First-principles data

crystal & symmetry & system & theory & workfunction [eV] & measured \\
\hline
PdPt$_5$Si$_3$ & C2 & (100)-oriented surface, t$_{film}$ = 18.4 Å & r²SCAN & 5.28 & - \\
C & Fmmm & atomically thin sheet, N = 3 layers & DFT-LDA & 4.67 & C (graphene, P63/mmc): work function = 4.34 eV (monolayer, film) \\
3R-NbSe$_2$ & - & atomically thin sheet, N = 4 layers & PBE+D3(BJ) & 5.58 & NbSe2 (P63/mmc): work function = 5.9 eV \\
ordered Sn$_{0.5}$Ge$_{0.5}$ & Pmma & (001)-oriented surface, 18.5 Å film with H-terminated surfaces & GGA-PBEsol & 4.42 & - \\